Simulation summary

MgSb$_2$SiTe$_6$ [P$\bar{1}$], treated as non-magnetic by r2SCAN+rVV10 => calculated density 5.30 g/cc, cohesive energy of the solid 2.99 eV atom⁻¹
MgO$_6$RuY$_2$ [P2$_1$/c] by DFT-r2SCAN => calculated density 5.83 g/cc, cohesive energy of the solid 6.23 eV atom⁻¹
BeSnTe$_4$Tl$_2$ [I$\bar{4}$2m] by r2SCAN+rVV10 => computed band-gap energy 0.77 eV
Al$_3$MoO$_6$ [R$\bar{3}$] by DFT-r2SCAN => E$_f$ -2.93 eV atom⁻¹
Fe$_2$MnP$_3$ [Pnma] by DFT-r2SCAN => mean atomic volume 11.7 Å^3/atom
BFe$_3$Ga$_2$Ir$_3$ [Fmm2] by r2SCAN+rVV10 => calculated density 12.88 g/cc, E$_{hull}$ (compound itself excluded from the hull) 155 meV/atom, cohesive energy of the solid 5.74 eV atom⁻¹, density of states at the Fermi level 0.35 per eV per atom
bismuth oxide (Bi$_2$O$_3$) [Ama2] by DFT-r2SCAN => mean atomic volume 20.1 Å^3/atom; vs measured: Bi2O3 (P-421c): volume 16.88 Å³/atom (diffraction)
Ga$_2$NbO$_5$ [P1] by DFT-r2SCAN => computed E$_g$ (direct) 2.82 eV
Al$_2$GeInO$_6$ [R$\bar{3}$] by r2SCAN+U => calculated density 4.85 g/cc
Mg$_3$MoN$_4$ [P2$_1$/m] by DFT-r2SCAN => bulk elastic modulus 106 GPa
Al$_2$O$_6$Se [P2$_1$2$_1$2] by DFT-HSE06 => computed band-gap energy 4.96 eV
NiSe$_5$Te [P1] by r2SCAN+rVV10 => mean atomic volume 22.7 Å^3/atom